r²SCAN gives monoclinic Ag2CO3 (biaxial ε_∥ = +0.75%, (010) plane) a lattice constant a of 3.204 Å, a lattice constant b of 9.583 Å, a lattice constant c of 4.940 Å, a density of 6.050 g/cm³, a mean distance to the nearest neighbour of 1.598 Å and a shortest distance from O to its first shell of neighbours of 1.283 Å. Experimentally, Ag2CO3 (P21/m) has a = 4.852, b = 9.549, c = 3.254 Å (295 K, synchrotron X-ray powder diffraction, on the paper's own axes). Experimentally, unstrained Ag2CO3 (P21/m) has a density of 6077 kg/m³ (298 K). PBEsol gives C2 Si1 Ti1 [P-4m2] a formation energy of -0.04 eV per atom. PET-OMAD-S (machine-learned potential) predicts that Nb5VMo2 intermetallic [C2] has a transverse speed of sound in a polycrystal of 2.258 km/s and an elastic Debye temperature of 298.7 K. HLE17 predicts that NbSe2 [C2/m] has a density of states within about 0.4 eV of the Fermi level of 0.598 states/eV per atom. BEEF-vdW predicts that AlPt2In [Pmm2] has a formation energy of -0.60 eV per atom. PET-MAD-S 1.6 (machine-learned potential) predicts that YLuH4S4Cl2 [Pm] has an elastic Debye temperature of 236.0 K. BEEF-vdW gives Cd4SnSSe4 [R3m] a formation energy of -0.50 eV per atom. LDA predicts that CsIrSe2 (cesium iridium selenide) [R-3m] (in the unit cell of CsIrS2) has a theoretical smallest direct gap of 1.040 eV. PBEsol gives hexagonal delafossite ScCuO2 a volume of 12.5 Å³ per atom. When ScCuO2 (P63/mmc) is measured, the volume is 12.79 Å³/atom (300 K, diffraction). r²SCAN predicts that CaLa2O4 (calcium lanthanum oxide) [Fd-3m] has a hole mass (harmonic mean over directions) of 2.378 m_e. PBEsol+D3(BJ) predicts that AgBC4P4 [P-43m] has a mean electron effective mass of 1.77 electron masses. AM05 gives L1₁-ordered PtCu a density of states within about 0.2 eV of the Fermi level of 0.417 states/eV per atom, a mean Fermi velocity of 7.488 10⁵ m/s, a Drude plasma energy (mean over directions) of 7.072 eV, a Drude plasma energy (in the basal plane) of 7.923 eV, a Drude plasma energy (along c) of 4.947 eV and a resistivity times mean free path, ρλ (mean over directions) of 8.199 10⁻¹⁶ Ω m². PBEsol+DMFT predicts that YPd2Al [P63/mmc] (+3.38% shear strain between [11-20] and [1-100]) has a largest lasting moment of a d shell in the paramagnet of 0.000 μB, a largest instantaneous moment of a d shell of 0.719 μB and a mass enhancement of the quasiparticles of 1.006. PBEsol gives Sr2Au3Ga intermetallic [Pmm2] (remark: without LO-TO splitting) a highest zone-center phonon frequency of 191 cm⁻¹. PBEsol predicts that BaPdO3 (barium palladium oxide) [P6_3mc] (under uniaxial strain of +2.4% in the [11-20] direction) has a volume of 15.0 Å³ per atom. SevenNet-l3i5 (machine-learned potential) predicts that ordered In0.2Al0.8Sb [I-4] has a lowest optical phonon at the zone centre (negative if imaginary) of 56.72 cm⁻¹.